{"formula": "trigonal Ga2NP", "sg": "P3m1", "xc": "revPBE+D3(BJ)", "volume [Å³ per atom]": 15.9}
{"formula": "orthorhombic CSi2", "sg": "Imm2", "xc": "r²SCAN", "volume [Å³ per atom]": 12.9}
{"formula": "rock-salt silver bromide", "experiment": "volume = 24.04 Å³/atom (diffraction)", "xc": "GGA-PBE", "volume [Å³ per atom]": 25.3}
{"formula": "tetragonal Ga3AsSb2", "sg": "I-4m2", "case": "(001) in-plane biaxial strain of +1.5%", "xc": "PET-OMat-S+D3(BJ) (machine-learned potential)", "volume [Å³ per atom]": 27.2}
{"formula": "hexagonal Ti4AlC2As", "sg": "P-6m2", "case": "+1% uniaxial strain parallel to [1-100]", "xc": "GGA-PBEsol", "volume [Å³ per atom]": 13.3}
{"formula": "monoclinic ScHO2", "sg": "P2_1/m", "xc": "rev-vdW-DF2", "volume [Å³ per atom]": 9.0}
{"formula": "tetragonal TiWRu2", "sg": "P4/mmm", "xc": "PET-OMat-S (machine-learned potential)", "volume [Å³ per atom]": 14.8}
{"formula": "trigonal AlCu2InO4", "sg": "P-3m1", "xc": "MACE-MPA-0+D3(BJ) (machine-learned potential)", "volume [Å³ per atom]": 11.9}
{"formula": "Ti4AlSi3", "sg": "Pm", "case": "-0.8% biaxial strain in the (010) plane", "xc": "MACE-MPA-0 (machine-learned potential)", "volume [Å³ per atom]": 15.0}
{"formula": "galena (PbS)", "sg": "Fm-3m", "experiment": "volume = 26.15 Å³/atom (diffraction)", "xc": "GGA-PBEsol", "volume [Å³ per atom]": 25.7}
{"formula": "orthorhombic BaSrZr2O6", "sg": "Amm2", "xc": "GGA-PBEsol", "volume [Å³ per atom]": 14.4}
{"formula": "HfWCSi", "sg": "R3m", "case": "-1% biaxial strain in the (0001) plane", "xc": "GGA-PBEsol", "volume [Å³ per atom]": 13.9}
{"formula": "FeInO3", "sg": "R32", "case": "at 4 GPa", "experiment": "FeInO3 (P63/mmc) at ambient pressure: volume = 11.67 Å³/atom (296 K, diffraction)", "xc": "GGA-PBEsol", "volume [Å³ per atom]": 11.0}
{"formula": "YSc4InN6", "sg": "P4mm", "xc": "PET-OMat-S (machine-learned potential)", "volume [Å³ per atom]": 12.4}
{"formula": "orthorhombic InSbO2Te2", "sg": "Cmmm", "xc": "GGA-PBE", "volume [Å³ per atom]": 23.4}
{"formula": "InAlO3", "sg": "P63/mmc", "case": "at 4.5 GPa", "xc": "PBE+D3", "volume [Å³ per atom]": 11.0}
{"formula": "trigonal AuCu2", "sg": "P-3m1", "case": "-3% uniaxial strain parallel to [0001]", "xc": "MS2", "volume [Å³ per atom]": 13.6}
{"formula": "hexagonal PrRu3B2", "sg": "P6/mmm", "experiment": "volume = 13.38 Å³/atom (diffraction)", "xc": "SevenNet-0 (machine-learned potential)", "volume [Å³ per atom]": 13.7}
{"formula": "Cd2HgTe3", "sg": "I-4m2", "xc": "Stillinger-Weber (force field)", "volume [Å³ per atom]": 33.9}
{"formula": "Ga4Al4P7As", "sg": "P3m1", "xc": "PET-OMAD-S (machine-learned potential)", "volume [Å³ per atom]": 20.6}
{"formula": "rhombohedral silver chromium diselenide", "sg": "R3m", "case": "(0001) in-plane biaxial strain of +1%", "experiment": "unstrained AgCrSe2 (R3m): volume = 20.66 Å³/atom (4 K, diffraction)", "xc": "GGA-PBE", "volume [Å³ per atom]": 21.7}
{"formula": "trigonal MgZn5O6", "sg": "P3m1", "case": "(0001) in-plane biaxial strain of -1%", "xc": "GGA-PBE", "volume [Å³ per atom]": 12.2}
{"formula": "YHf2Zr", "sg": "Pmm2", "case": "+3.6% uniaxial strain along [001]", "xc": "GGA-PBE", "volume [Å³ per atom]": 25.0}
{"formula": "monoclinic LuAP", "sg": "Cm", "xc": "MACE-MPA-0+D3(BJ) (machine-learned potential)", "volume [Å³ per atom]": 11.0}
{"formula": "Li2TaNbO6", "sg": "R-3", "case": "+1.6% uniaxial strain along [0001]", "xc": "LDA", "volume [Å³ per atom]": 10.3}
{"formula": "orthorhombic Sn4GeSi3", "sg": "Pmm2", "case": "(010) in-plane biaxial strain of +1.2%", "xc": "GFN1-xTB (tight binding)", "volume [Å³ per atom]": 27.8}
{"formula": "TiSnSe4", "sg": "P3m1", "case": "+2.25% uniaxial strain along [0001]", "xc": "r2SCAN+rVV10", "volume [Å³ per atom]": 25.1}
{"formula": "orthorhombic zinc metasilicate", "sg": "Imm2", "case": "+1.2% uniaxial strain parallel to [100]", "experiment": "unstrained ZnSiO3 (C2/c): volume = 11.05 Å³/atom (diffraction)", "xc": "rigid-ion Morse (force field)", "volume [Å³ per atom]": 9.1}
{"formula": "hexagonal manganese diboride", "sg": "P6/mmm", "case": "(0001) in-plane biaxial strain of +0.75%", "experiment": "unstrained MnB2 (P6/mmm): volume = 7.93 Å³/atom (diffraction)", "xc": "PET-OMat-S (machine-learned potential)", "volume [Å³ per atom]": 7.6}
{"formula": "tetragonal yttrium oxytelluride", "sg": "I4/mmm", "case": "(001) in-plane biaxial strain of +1%", "xc": "r²SCAN", "volume [Å³ per atom]": 19.4}
{"formula": "In2GaAlN4", "sg": "P3m1", "case": "P3m1 order with 20% unlike pairs", "xc": "GGA-PBEsol", "volume [Å³ per atom]": 13.2}
{"formula": "monoclinic HfZrN2", "sg": "C2/m", "xc": "GGA-PBE", "volume [Å³ per atom]": 11.9}